Calculated properties

Task: estimate the DFT (r2SCAN) result for tetragonal La₂Ir₄Ga₃Al (P4̄m2).
Answer: states at the Fermi level 0.40 per eV per atom

Q: What does r²SCAN+rVV10 give for SrCuInSe3 (P21/m)?
A: The shear modulus is 27.4 GPa, the Young's modulus is 69.7 GPa, the Poisson ratio is 0.27, the density is 5.75 g/cm³, the hydrostatic bulk modulus is 50.5 GPa and the universal anisotropy index is 0.34.

Task: estimate the r²SCAN+rVV10 result for LiPb2NpTe4 (P2/m).
Answer: site moments (Np) 3.83 μB

Task: estimate the DFT (r2SCAN) result for monoclinic TiTa₃Nb₃ (P2₁/m).
Answer: interband ε2 (3 eV) 17 and interband ε2 (5 eV) 19

Q: What does DFT (r2SCAN) give for orthorhombic CaCuAg₂Al₂ (Cmmm)?
A: The width of hyperbolic range is 0.00 eV and the mean interband ε2 from 800 to 2500 nm is 35.

Q: What does DFT (r2SCAN) give for monoclinic BaZrGeO₅ (C2/c)?
A: The volume is 15.0 Å³ per atom.

Task: estimate the DFT (r2SCAN) result for tetragonal WNi₆Au (P4/mmm).
Answer: plasma frequency 2.96 eV, rms Fermi velocity 3.34 ×10⁵ m/s, resistivity times mean free path 20.2 ×10⁻¹⁶ Ω m², lowest plasma frequency 1.65 eV, highest plasma frequency 3.43 eV and resistivity times mean free path along best axis 15.5 ×10⁻¹⁶ Ω m²

Task: estimate the DFT (r2SCAN) result for monoclinic Sr₃Ag₄Al₂ (C2/m).
Answer: electrons per atom (filled shells, Ag 4d) 9.9, band centre from the Fermi level (filled shells, Ag 4d) -5.11 eV, electrons per atom (filled shells, Al 3p) 2.8 and band centre from the Fermi level (filled shells, Al 3p) -1.92 eV

Q: What does r²SCAN+rVV10 shifted to the HSE06 gap give for rhombohedral LuGaSe₂ (R3̄m)?
A: The refractive index at long wavelengths is 2.96, the electronic permittivity is 8.75, the refractive index at 589 nm is 3.30, the birefringence at long wavelengths is 0.136, the birefringence at 589 nm is 0.189 and the onset of direct absorption at 1 per μm is 2.49 eV.

Q: What does r²SCAN+rVV10 give for orthorhombic Cs₂Au₂VTe₄ (C222)?
A: The energy of formation is -0.64 eV per atom.

Q: What does DFT (r2SCAN) give for hexagonal Mg₃Ir (P6₃/mmc)?
A: The mean Bader charge (Mg) is 1.49 e and the mean Bader charge (Ir) is -4.46 e.

Task: estimate the r²SCAN+U result for monoclinic Sr₂MnTaO₆ (C2/m).
Answer: mean Bader basin volume (Sr) 15.8 Å³, mean Bader basin volume (Mn) 7.6 Å³, mean Bader basin volume (Ta) 8.8 Å³ and mean Bader basin volume (O) 12.9 Å³

Task: estimate the DFT (r2SCAN) result for tetragonal Pd₈In₂S (P4/mmm).
Answer: energy of formation -0.45 eV per atom

Task: estimate the r²SCAN+rVV10 result for trigonal BaZrPd₂Sb₂ (P3̄m1).
Answer: states at Fermi level with spin-orbit coupling 0.42 per eV per atom

Task: estimate the r²SCAN+rVV10 result for NH4AsO2 (P21/c).
Answer: volume 9.2 Å³ per atom
Experimentally, NH4AsO2 (P21/c) has a volume of 9.80 Å³/atom (293 K, diffraction).

Task: estimate the r²SCAN+rVV10 result for monoclinic Cs₆Cl₅F (C2/m).
Answer: energy of formation -2.38 eV per atom